With DFT-r2SCAN, we obtain for FePdCu2 [P4mm] (+2% uniaxial strain along [100]) a minimum optical phonon frequency ω_min at the Γ point (imaginary modes negative) of 117.1 cm⁻¹.

Calculations on HgGeSb2 [R-3m] with DFT-r2SCAN yield an electronic density of states near the Fermi level (within about 0.2 eV) of 0.501 states/eV per atom and an average Fermi velocity of 9.904 10⁵ m/s.

Calculations on monoclinic GaAlP2O8 [C2] with GAM yield a volume per atom of 15 Å3/atom.

Calculations on tetragonal BZO [I4/mcm] (+4.5% [110]/[001] shear strain) with DFT-HSE06 yield a computed direct band gap of 4.551 eV. In experiments on unstrained BaZrO3 (cubic perovskite, Pm-3m), the smallest direct gap is 4.89 eV (UV-visible transmittance).